First-principles data

At the r2SCAN meta-GGA level, the orthorhombic YNbIr2Sb2(1 0 0) surface (space group #31) (8.9 Å film) shows an avg. NN distance rNN of 2.613 Å, a z_max − z_min of the slab's atomic positions of 7.076 Å and a shortest nearest-neighbor distance of 2.469 Å. According to r2SCAN meta-GGA, EuZn2 (space group Imma) has an enthalpy of formation of -0.34 eV/atom. At the PET-OMat-S (machine-learned potential) level, Au substituting for Co (site 2 of 3) in Sr2RuCo3Ge4 (space group C222) (1 in 9) shows a substitutional energy of 0.24 eV. According to WC, the (11-20) surface of Cs3RbNa2As2 (space group P3m1) (13.5 Å film) (remark: doubtful: the gap is so narrow that the bands may be crossed or inverted) has a calculated direct gap Eg,dir of 0.111 eV. At the DFT (PBEsol) level, the monoclinic Nb2Te3(1 0 0) surface (space group #12) (6.2 Å film) shows a near-Fermi-level density of states (DOS, window half-width ≈ 0.2 eV) of 0.547 states/eV per atom. At the r2SCAN meta-GGA level, the monoclinic Sc3Zn4Al2(0 1 0) surface (space group #12) (6.5 Å film) shows an avg. NN distance rNN of 2.643 Å, a z_max − z_min of the slab's atomic positions of 4.568 Å and a shortest nearest-neighbor distance of 2.535 Å. At the PET-MAD-S 1.6+D3(BJ) (machine-learned potential) level, triclinic LaY3Cu4S4Te4 (space group #1) shows a bulk modulus K of 69 GPa. At the r2SCAN meta-GGA level, a neutral Ti vacancy (site 2 of 2) in Cr3HfTi2N6 (space group P3m1) (48-atom cell) shows a mean radial shift ⟨Δr⟩ of the defect's first neighbours (negative if inward) of 0.081 Å and a largest displacement magnitude among host-lattice atoms of 0.121 Å. According to DFT (PBEsol), monoclinic La4AuZn2Al (space group #12) has an atomic volume of 25.6 Å^3/atom. At the DFT-LDA level, a freestanding sheet of Ge8Se3STe4 shows an ionization potential of 4.33 eV. At the DFT (PBEsol) level, orthorhombic K2TeI3Br (space group #42) shows a bulk modulus K of 10 GPa. According to r2SCAN meta-GGA, a neutral Bi-on-In antisite in tetragonal Pt9In2Bi (space group #123) (24-atom cell, from the pure elements) has an E_f of 1.93 eV. According to vdW-DF3-opt1, tetragonal ScZrRuAg (space group #99) has a near-Fermi-level density of states (DOS, window half-width ≈ 0.2 eV) of 0.879 states/eV per atom and a mean carrier speed at the Fermi energy of 3.299 10⁵ m/s. According to DFT-LDA, the trigonal Pt2AuSn6(10-10) surface (space group #162) (5.8 Å film) (remark: doubtful: it includes the strain energy of another functional's geometry) has a surface energy of 1.06 J m-2. At the HISS level, the (010) surface of MgY2F8 (space group C2/m) (10.5 Å film) shows a calculated direct gap Eg,dir of 9.268 eV. According to HSE06 hybrid DFT, monoclinic Mg2Al3GaTe8 (space group #5) has a mass per unit volume of 4.422 g/cc, an avg. NN distance rNN of 2.655 Å, a cell parameter a of 8.806 Å, a cell parameter along the b axis of 11.82 Å, a c of 8.807 Å and a β (conventional cell) of 90.01 degrees. At the r2SCAN meta-GGA level, tetragonal TiNb2WCo2 (space group #107) shows a mass per unit volume of 10.06 g/cc, an avg. NN distance rNN of 2.652 Å, a cell parameter a of 4.439 Å, a c of 17.93 Å, a mean separation ⟨d⟩ between titanium and its 8 closest neighbors of 2.657 Å and a mean separation ⟨d⟩ between niobium and its 8 closest neighbors of 2.686 Å. According to MVS, a film with its surfaces parallel to the (001) planes of Fe3Pt2 (about 9 Å thick ({100} on the underlying cubic axes), with Co for the outermost Fe) has a total magnetic moment per atom of 1.64 μB/atom. At the r²SCAN+D3(BJ)-ATM level, Re replacing Ge in monoclinic Ag2GeS3 (space group #8) (1 in 6) shows a calculated largest energy gap near the Fermi level of 0.273 eV and a calculated gap between the highest occupied and lowest unoccupied levels of 0.273 eV. When undoped Ag2GeS3 (Cmc21) is measured, the band gap is 2.04 eV (powder, UV-vis diffuse reflectance). According to vdW-DF-C09, a neutral Mg-on-Ag antisite (site 3 of 3) in monoclinic MgAg3 (space group #12) (32-atom cell) has a near-Fermi-level density of states (DOS, window half-width ≈ 0.4 eV) of 0.270 states/eV per atom. At the DFT (PBEsol) level, tetragonal Ba2Ir4CuSb3 (space group #115) shows a near-Fermi-level density of states (DOS, window half-width ≈ 0.4 eV) of 0.589 states/eV per atom. According to GAM, Hf4Cu3AgGe8 (space group I-42m) (remark: doubtful: it includes the strain energy of another functional's geometry) has a ΔE_mix vs. P4/nmm HfCuGe2 and P4/nmm HfAgGe2 of 17.57 meV/atom. At the DFT (PBEsol) level, the tetragonal Lu2BiO2(1 0 1) surface (space group #139) (7.2 Å film) shows a calculated energy gap of 0.00 eV. Experiment gives bulk Lu2BiO2 (ThCr2Si2 type, I4/mmm) a band gap of 0 eV (a metal, no gap). According to DFT (PBEsol), orthorhombic IrCo6Ni5 (space group #71) has an atomic volume of 10.8 Å^3/atom. According to DFT-LDA, cubic Sr2ZrAlO6 (space group #225) has a near-Fermi-level density of states (DOS, window half-width ≈ 0.4 eV) of 0.488 states/eV per atom. At the mBEEF level, Bi replacing P (site 4 of 8) in monoclinic Ta3Nb5P8 (space group #8) (1 in 16) shows a near-Fermi-level density of states (DOS, window half-width ≈ 0.4 eV) of 0.229 states/eV per atom. At the DFT (PBEsol) level, a neutral Pt-on-Cu antisite in monoclinic NbPt5Cu2 (space group #12) (32-atom cell, from the pure elements) (remark: doubtful: it relaxed to a cell whose proportions differ from the given one's by over 8%) shows an E_f of 0.50 eV. At the r2SCAN meta-GGA level, a film with its surfaces parallel to the (110) planes of Ir2Co (about 9 Å thick ({100} on the underlying cubic axes)) shows a near-Fermi-level density of states (DOS, window half-width ≈ 0.2 eV) of 1.301 states/eV per atom, a spin polarization near the Fermi level of -2.18 % and a largest local spin magnetic moment μ_spin of 2.080 Bohr magnetons. According to r2SCAN meta-GGA, a neutral Sn-on-Fe antisite in FeCoSn4 (space group I422) (24-atom cell) has a mean radial shift ⟨Δr⟩ of the defect's first neighbours (negative if inward) of 0.137 Å and a largest displacement magnitude among host-lattice atoms of 0.176 Å. At the r2SCAN meta-GGA level, monoclinic TaNb7C4 (space group #8) (close pair) shows a cell parameter a of 9.942 Å, a cell parameter along the b axis of 6.183 Å, a c of 10.96 Å and a shortest Ta–Ta distance of 2.989 Å. According to DFT (PBEsol), rhombohedral Y8C3NSe4 (space group #166) has a near-Fermi-level density of states (DOS, window half-width ≈ 0.4 eV) of 0.168 states/eV per atom. At the DFT (PBEsol) level, Cu2HfSe2S (space group P21/m) shows a median optical transition energy of 3.069 eV and a ΔE_mix vs. P21/m Cu2HfS3 and P21/m Cu2HfSe3 of -8.955 meV/atom.